Calculated properties

Calculations on fluorite-type ScH2 (space group Fm-3m) with DFT (r2SCAN) yield a mean atomic volume of 9.0 Å³ per atom. In the lab, it shows a volume of 9.12 Å³/atom (diffraction). Calculations on mercury-doped GaP containing 20 mol% GaAs, with a dopant concentration of 10^19.2 cm⁻³, after growth in 10^−1.5 bar of hydrogen at 900 °C and anion share 0 followed by annealing at 375 °C with VASP (PBEsol with hybrid band edges) (remark: in holes, at the solubility limit) yield a log₁₀(doping limit/cm⁻³) of 16.48.